Calculated properties

When AlGa2As3 (space group Imm2, no. 44) (+3% equibiaxial strain in (001)) is calculated with PBEsol, the directional harmonic mean hole mass ⟨1/mh*⟩⁻¹ is 0.082 m0, the E_strain is 13.27 meV per atom and the mean in-plane stress σ∥ (positive = tensile) is 2.999 GPa.
When Nb2Hf3S10 (space group I4/mmm, no. 139) is calculated with r²SCAN, the ρ is 5.990 g cm⁻³, the average nearest-neighbor distance ⟨dNN⟩ is 2.647 Å, the lattice constant a is 4.340 Å, the unit-cell parameter c is 30.67 Å and the average first-shell bond length around the S site is 2.879 Å.
We ran PBEsol on SrGaGeH (space group P3m1) and found that its formation energy per atom is -0.53 eV per atom.
When copper gallium sulfide (space group Ama2, no. 40) is calculated with PBEsol, the formation energy per atom is -0.57 eV per atom.
We ran PBEsol on SnVS4 (space group Cmmm, no. 65) (under 3 GPa) and found that its magnetic moment per atom is 0.17 μB per atom.
When Li7NaO4 (space group P-43m, no. 215) is calculated with PBE+D2, the formation energy per atom is -1.97 eV per atom.
We ran PET-MAD-S 1.6 (machine-learned potential) on SnSiO4 (space group Pmn2_1, no. 31) (+1.5% equibiaxial strain in (100)) and found that its E_strain is 5.871 meV per atom and its mean in-plane stress σ∥ (positive = tensile) is 6.118 GPa.
When Co2SrO3 (space group Cmmm, no. 65) (+0.8% equibiaxial strain in (010)) is calculated with CHGNet 0.3.0 (machine-learned potential) (remark: doubtful: it relaxed to a cell whose proportions differ from the given one's by over 8%), the E_strain is 0.450 meV per atom and the mean in-plane stress σ∥ (positive = tensile) is 0.531 GPa.
We ran PBEsol on a two-dimensional (2D) nanosheet of MoVSeTe3 (remark: doubtful) and found that its work function Φ is 5.09 eV.
When Pd2RhFe (space group Fm-3m, no. 225) is calculated with PBEsol, the average DOS within approximately ±0.2 eV of the Fermi level is 1.371 states/eV per atom, the mean Fermi velocity ⟨vF⟩ is 2.537 10⁵ m/s, the spin polarisation in the vicinity of the Fermi level is -5.50 % and the largest atomic spin magnetic moment is 3.089 Bohr magnetons.
When GeSiC2 (space group P3m1) (+3.6% biaxial strain in the (11-20) plane) is calculated with MACE-MPA-0 (machine-learned potential), the E_strain is 37.54 meV per atom and the mean in-plane stress σ∥ (positive = tensile) is 13.88 GPa.
We ran PBEsol on rutile-type silica and found that its vt (polycrystal) is 5.704 km s⁻¹ and its elastic Debye temperature θD is 949.0 K. As measured, it has a transverse speed of sound of 7.36 km/s (stishovite, 298 K, isotropic average from elastic moduli) and a Debye temperature of 1183 K (single crystal, from elastic constants, mean sound speed from measured single-crystal elastic constants).